Computed values

We ran PBE on Ga4PAs3 in I-42m and found that its mean electron mass is 0.03 electron masses. In experiments on GaP0.25As0.75 (alloy, F-43m), the electron mass is 0.15 m_e (5.7e+18 carriers per cm³, 300 K, n-type, reflectivity and Faraday rotation). When Nb2Pb4O9 in P-3m1 is calculated with SCAN, the hole mass (harmonic mean over directions) is 1.516 m_e. When Si2N2O in Cmc21 (-2.4% [100] uniaxial strain) is calculated with GLLB-SC (remark: doubtful), the hole mass (harmonic mean over directions) is 4.170 m_e. When a nanosheet of Mo2W2S5Se3 is calculated with LDA (remark: doubtful), the electron affinity is 4.0 eV. We ran LDA on low quartz (SiO2) (P = 3 GPa) and found that its volume is 11 Å³ per atom. Experimentally, SiO2 (P3221) at ambient pressure has a volume of 12.54 Å³/atom (diffraction). When NbW2TiSi4 in Pmm2 is calculated with SCAN, the density of states within about 0.2 eV of the Fermi level is 0.443 states/eV per atom. When Hf2TaNbC4 in Imma (Imma order with 62% unlike pairs) is calculated with PBE (remark: doubtful: it includes the strain energy of another functional's geometry), the energy relative to the P2/m order is 12.14 meV/atom. We ran PBE+rVV10L on TiV3O6 in R3 (remark: doubtful: it includes the strain energy of another functional's geometry) and found that its energy of formation is -2.5 eV per atom. When Al2SeS in P-6m2 (using the Ga2SeS cell parameters) is calculated with GW (G0W0 from PBE), the calculated band gap is 1.9 eV. We ran MS2 on GeTiO3 in R-3 and found that its hole mass (harmonic mean over directions) is 0.599 m_e. When AgSbO3 in Pm-3m is calculated with AM05, the volume is 13 Å³ per atom. In the lab, AgSbO3 (Fd-3m) shows a volume of 13.44 Å³/atom (298 K, diffraction). We ran r²SCAN on Nb2W2STe7 in Cm (remark: doubtful: it includes the strain energy of another functional's geometry) and found that its energy of formation is -0.4 eV per atom. When WS3 in P-421m (at 2 GPa) is calculated with PBE+D3(BJ) (remark: doubtful: the gap is so narrow that the bands may be inverted), the mean electron mass is 1.23 electron masses. When Ta2NiO6 in P-1 is calculated with PET-OMat-S (machine-learned potential), the shear modulus (Hill average) is 46.05 GPa, the Young's modulus (Hill average) is 116.4 GPa, the Poisson's ratio (Hill average) is 0.264, the longitudinal speed of sound in a polycrystal is 4.413 km/s, the transverse speed of sound in a polycrystal is 2.498 km/s and the elastic Debye temperature is 352.5 K. We ran PBE on HgCdSeTe in R3m ((0001) biaxial strain, ε∥ = +3%, ε⊥ = 0) (remark: without LO-TO splitting) and found that its top optical phonon is 138 cm⁻¹. We ran HSE06@PBE on SnSi3O8 in Fmm2 (using the GeSi3O8 cell parameters) and found that its calculated band gap is 5.2 eV. We ran PBEsol on VZrSiGe in Pmm2 and found that its density of states within about 0.2 eV of the Fermi level is 0.849 states/eV per atom. When MnTe in R-3m is calculated with BLYP, the calculated band gap is 0.5 eV. In the lab, MnTe (B8, P63/mmc) shows an optical gap of 1.3 eV. When KO3Br in R3m is calculated with PBEsol, the hole mass (harmonic mean over directions) is 1.353 m_e. We ran PBE+D3(BJ) on SnVS2Se2 in P3m1 ((0001) plane strained biaxially by +1.6%) and found that its volume is 21 Å³ per atom. We ran PBEsol on NiCoRuSi6 in P3m1 ((0001) biaxial strain, ε∥ = +3%, ε⊥ = 0) and found that its mean distance to the nearest neighbour is 2.359 Å, its shortest distance from Co to its first shell of neighbours is 2.285 Å and its longest distance from Co to its first shell of neighbours is 2.400 Å. When Mg2GeSiN4 in Pc is calculated with PET-OMat-S (machine-learned potential), the bulk modulus is 157 GPa. We ran rev-vdW-DF2 on InPO3 in R3m (remark: doubtful) and found that its calculated band gap is 0.9 eV. We ran PBE on alpha-AuSe in C2/m (started as C2/m (form 2)) (remark: doubtful: it includes the strain energy of another functional's geometry) and found that its energy relative to the C2/m (form 1) structure is -6.52 meV/atom. When MoTi2CN2 in Imm2 is calculated with optB86b-vdW (remark: doubtful: it includes the strain energy of another functional's geometry), the energy of formation is -1.2 eV per atom. We ran LDA on Al2SbAs in P-4m2 and found that its elastic constant C13 is 48.31 GPa, its elastic constant C33 is 95.60 GPa, its elastic constant C44 is 45.10 GPa, its Poisson's ratio (Hill average) is 0.269, its Vickers hardness (empirical estimate) is 5.299 GPa and its longitudinal speed of sound in a polycrystal is 5.229 km/s. We ran PBEsol on KGeI3 in Pm-3m and found that its bulk modulus is 21 GPa. We ran PBE+SOC on a nanosheet of BiSbSTe2 (under an in-plane biaxial strain of -1%) and found that its calculated band gap is 0.4 eV. We ran PBEsol on Al2Pt in P4/mmm and found that its density of states within about 0.2 eV of the Fermi level is 0.415 states/eV per atom and its mean Fermi velocity is 8.023 10⁵ m/s. We ran PET-OMat-S (machine-learned potential) on Ni3Cd3Te4 in Pm (-0.8% biaxial strain in the (010) plane) and found that its energy relative to the unstrained cell is 0.591 meV/atom and its mean in-plane stress, positive in tension is -0.498 GPa. When LaSb2FeO6 in R3 (P = 7.5 GPa) is calculated with revPBE, the largest spin moment on one atom is 3.873 μB. We ran PBE on MnNi3 in Pmmm (remark: doubtful) and found that its density of states within about 0.2 eV of the Fermi level is 1.208 states/eV per atom.